First-principles data

crystal, symmetry, case, functional, remark, result, lab value
zinc-blende ZnS, -, +1% biaxial strain in the (111) plane, DFT-HSE06, -, theoretical VBM–CBM gap 3.27 eV, "unstrained ZnS (β, F-43m): band gap 3.6 eV (0 K)"
TiCu₃In₄, P4/mmm, -, DFT-PBEsol, -, bulk elastic modulus 100 GPa, -
Hf₂Ti₂BiSb, I4mm, -, PBEsol+DMFT, -, largest long-lived d-shell local moment in the paramagnetic state 0.298 Bohr magnetons; largest equal-time local magnetic moment of any d shell 1.676 Bohr magnetons; mass enhancement m*/m 1.258, -
ruthenium diboride, Pmmn, -0.5% biaxial strain in the (100) plane, HISS, -, theoretical VBM–CBM gap 0.00 eV, "unstrained RuB2 (orthorhombic layered, puckered boron honeycomb, Pmmn): band gap 0 eV (metallic, no gap)"
Rb₂MgI₄, I4/mmm, -, DFT-PBEsol, without LO-TO splitting, highest Γ-point phonon frequency 190 1/cm, -
CsRbLi2Br2Cl2, Amm2, -, DFT-PBEsol, -, highest Γ-point phonon frequency of the simulation cell 351.6 1/cm, -
Tl₃TaS₄, I-43m, -, DFT-HSE06, -, wavenumber of the lowest-lying optical phonon at the Brillouin zone centre (negative if imaginary) 21.93 1/cm, -
SrRuFeB₂, I-4m2, -, DFT (LDA), -, magnetic moment per atom 0.24 Bohr magnetons per atom, -
Si₃C, P-3m1, +1% uniaxial strain along [11-20], GFN1-xTB (tight binding), -, density of states N(E) averaged over approximately EF ± 0.2 eV 0.141 states/eV per atom; strain energy 0.719 meV atom⁻¹; uniaxial stress (tension positive) 1.521 GPa, -
CsAcF₄, P4/mmm, "+3% uniaxial strain along [001], other dimensions held", DFT-PBEsol, -, wavenumber of the lowest-lying optical phonon at the Brillouin zone centre (negative if imaginary) 56.12 1/cm; mean clamped-ion dielectric constant 2.366; direction-averaged n(0) 1.538; birefringence (ne − no) -0.008, -
In5As3SO2, Pmm2, -, DFT-r2SCAN, -, volume per atom 26.3 A^3/atom, -
ordered Ba₀.₅Sr₀.₅Ag₂GeSi, Amm2, -, DFT-r2SCAN, -, enthalpy of formation -0.32 eV atom⁻¹, -
LaTi₂Si₂N, I4/mmm, -, r2SCAN+D3(BJ), -, theoretical VBM–CBM gap 0.00 eV, -
HfTiSe4, C2/c, -, SCAN+rVV10, -, enthalpy of formation -1.36 eV atom⁻¹, -
SnB₂TiO₆, R-3, -, r2SCAN+rVV10, -, hole conductivity effective mass (directional harmonic mean) 1.077 mₑ, -
BaSrSn, F-43m, -, DFT-PBEsol, -, VRH Poisson's ratio 0.290; longitudinal wave velocity of the polycrystalline aggregate 3.062 km s⁻¹; transverse acoustic velocity vT in polycrystalline form 1.666 km s⁻¹; elastic Debye temperature θD 156.1 K, -
ordered Sr₀.₇₅Ca₀.₂₅O, P-43m, -, r2SCAN+D4, -, low-frequency dielectric constant 6.8, -
ordered Mg₀.₅Cd₀.₅O, R3m, -, B1WC, -, "theoretical direct gap Eg,dir 1.978 eV", -
ZnN, F-43m, -, DFT-r2SCAN, -, theoretical VBM–CBM gap 0.00 eV, -
Eu2O2Se, P-3m1, -1% uniaxial strain along [11-20], DFT-r2SCAN, without LO-TO splitting, highest Γ-point phonon frequency 405 1/cm, -
Hf₃W₂, R-3m, -, DFT-PBEsol, without LO-TO splitting, highest Γ-point phonon frequency 183 1/cm, -
Ga6AlBi7, R3m, -, DFT-r2SCAN, -, volume per atom 32.1 A^3/atom, -
Ti₂ZnGa₃, R-3m, -, vdW-DF2, -, volume per atom 16.7 A^3/atom, -
SrRhSb, P6₃/mmc, -, DFT-PBEsol, -, volume per atom 25.8 A^3/atom, -
TaTi₂Al₄, I4/mmm, -, WC, -, density of states N(E) averaged over approximately EF ± 0.2 eV 0.561 states/eV per atom, -
ordered LiIn₀.₅Al₀.₅Se₀.₅S₁.₅, P1, -, DFT-PBEsol, -, theoretical VBM–CBM gap 2.63 eV, -
W₂IrPt, P4/mmm, -, DFT-HSE06, -, density of states N(E) averaged over approximately EF ± 0.2 eV 0.316 states/eV per atom; average band velocity magnitude at EF 7.991 10⁵ m/s, -
RhTaO₄, I4₁md, -, DFT-PBEsol, -, "wavenumber of the lowest-lying optical phonon at the Brillouin zone centre (negative if imaginary) 119.0 1/cm; mean κ_lat (T = 300 K) 13.74 W m-1 K-1; lattice contribution to the thermal conductivity normal to the c axis at room temperature 13.56 W m-1 K-1; lattice thermal conductivity parallel to c (300 K) 14.09 W m-1 K-1; isotopically pure lattice thermal conductivity κ_pure at room temperature, averaged over x, y and z 13.75 W m-1 K-1", -
ordered Cd₀.₈Mg₀.₂S, R3m, -, WC, -, hole conductivity effective mass (directional harmonic mean) 0.383 mₑ, -
niobium monocarbide, Cmcm, on the lattice of NbB, DFT (LDA), -, density of states N(E) averaged over approximately EF ± 0.2 eV 0.560 states/eV per atom; average band velocity magnitude at EF 5.619 10⁵ m/s, -
ordered Cs₂AuP₀.₅As₀.₅, Amm2, -, DFT-PBEsol, -, enthalpy of formation -0.48 eV atom⁻¹, -
ordered Ga₀.₅Al₀.₅N, Pmmn, "-3% biaxial strain in the (100) plane, other dimensions held", PET-OMat-S+D3(BJ) (machine-learned potential), -, "strain energy 35.21 meV atom⁻¹; average in-plane normal stress (+ tensile, − compressive) -21.95 GPa", -